Simulation summary

formula & space group & theory & volume per atom [Å³/atom] & experiment \\
\hline
CuLuO$_{2}$ & R$\bar{3}$m & r2SCAN meta-GGA & 14.5 & - \\
AgAl$_{2}$AsTe$_{2}$ & I$\bar{4}$m2 & r2SCAN+rVV10 & 27.6 & - \\
Mg2Ga & P-62m & r2SCAN meta-GGA & 19.7 & Mg2Ga (P-62c): volume 20.15 Å³/atom (diffraction) \\
GePt$_{2}$ & I4/mmm & DFT (PBEsol) & 16.4 & - \\
Cs$_{2}$O$_{3}$Sn$_{2}$ & R3m & r2SCAN+rVV10 & 26.6 & Cs2O3Sn2 (Pnma): volume 26.63 Å³/atom (diffraction) \\
Ti2RhH2 & I4/mmm & r2SCAN meta-GGA & 10.2 & - \\
vacancy-ordered double perovskite K2PdCl6 & Fm-3m & r2SCAN+rVV10 & 24.7 & volume 24.86 Å³/atom (diffraction) \\
B$_{4}$Ba$_{2}$Rh$_{5}$ & Fmmm & r2SCAN meta-GGA & 15.1 & - \\